Simulation summary

TiNbCN [P-3m1] by PET-MAD-S 1.6 (machine-learned potential) (remark: without LO-TO splitting) => highest zone-center phonon 682 cm⁻¹
RbCoF6 [R-3m], on the lattice of RbIrF6 by PET-OMat-S (machine-learned potential) (remark: without LO-TO splitting) => highest zone-center phonon 620 cm⁻¹
Co3Al2Ge2 [Immm], biaxial ε∥ = +1%, (100) plane by HSE06 => density of states within about 0.2 eV of the Fermi level 0.254 states/eV per atom, energy relative to the unstrained cell 2.198 meV/atom, mean in-plane stress, positive in tension 2.986 GPa
RuPt [P4/nmm] by SOGGA => calculated band gap 0.0 eV
CoPtNi2N [P4/mmm] by PBEsol+SOC (remark: not the ground state) => calculated band gap 0.0 eV
Si2CN4 [Aea2], biaxial ε∥ = +1%, (001) plane by EV93 => mean electronic relative permittivity 3.411, long-wavelength refractive index (mean over directions) 1.847
Rb2KTeH [P4/mmm], +3% [100] uniaxial strain by r²SCAN+D3(BJ)-ATM => static dielectric constant 12
post-perovskite MgGeO3, biaxial ε∥ = -2%, (010) plane by r²SCAN (remark: without LO-TO splitting) => highest zone-center phonon 797 cm⁻¹; vs observed: unstrained MgGeO3 (R-3): highest zone-centre phonon 722 cm⁻¹ (powder, Raman and infrared spectroscopy)
SrAg2S2 [I4_1/amd], +2% strain along the [110] axis, no transverse cell relaxation by HSE06 => calculated smallest direct gap 3.073 eV, energy relative to the unstrained cell 1.437 meV/atom, uniaxial stress, positive in tension 0.929 GPa
PtB [Cmcm] by HSE06 => density of states within about 0.2 eV of the Fermi level 0.242 states/eV per atom, mean Fermi velocity 7.803 10⁵ m/s
Hf6NiSb2 [P-62m], with the lattice vectors of Hf6NiGa2 by HSE12s => density of states within about 0.2 eV of the Fermi level 0.412 states/eV per atom
HfTi3Si2C6 [P3m1] by LDA => hole mass (harmonic mean over directions) 1.497 m_e
beta-HfMo2O8 [C2/c], biaxial ε∥ = +2%, (001) plane by HSE06 => lowest optical phonon at the zone centre (negative if imaginary) 64.18 cm⁻¹
Mn6SiGe2 [P-62m] by r²SCAN => calculated band gap 0.0 eV
Ba4SeTe3 [Pmmm], biaxial ε∥ = -1.6%, (001) plane by r²SCAN => longest distance from Te to its first shell of neighbours 3.566 Å, strain normal to the (001) plane 1.184 %
α-Bi2O3 by B3LYP => calculated band gap 3.8 eV; vs observed: band gap 2.8 eV (α, monoclinic)
YHBrI [P6_3mc] by rVV10 (remark: without LO-TO splitting) => highest zone-center phonon 980 cm⁻¹
Mg3VO4 [P2/c] by evGW0@r²SCAN => calculated band gap 3.4 eV
Rb4HgP2 [R-3m] by PBEsol (remark: without LO-TO splitting) => highest zone-center phonon 323 cm⁻¹
KAg2YCl6 [R-3] by LDA => calculated band gap 2.9 eV
RhCu2In [P4/mmm] by HSE06 (remark: without LO-TO splitting) => highest zone-center phonon 219 cm⁻¹
Nb3CoMo4 [P4/mmm] by MACE-MPA-0 (machine-learned potential) => shear modulus (Hill average) 58.81 GPa, Young's modulus (Hill average) 163.1 GPa, elastic constant C11 381.7 GPa, elastic constant C12 172.9 GPa, elastic constant C13 162.8 GPa, elastic constant C33 405.9 GPa
Hg3SSe2 [P3m1], P = 4 GPa by r²SCAN+D4 => calculated band gap 0.0 eV
Sr2Au [Pnnm], +2.4% biaxial strain in the (010) plane by HSE06 => density of states within about 0.2 eV of the Fermi level 0.558 states/eV per atom, energy relative to the unstrained cell 3.937 meV/atom, mean in-plane stress, positive in tension 0.597 GPa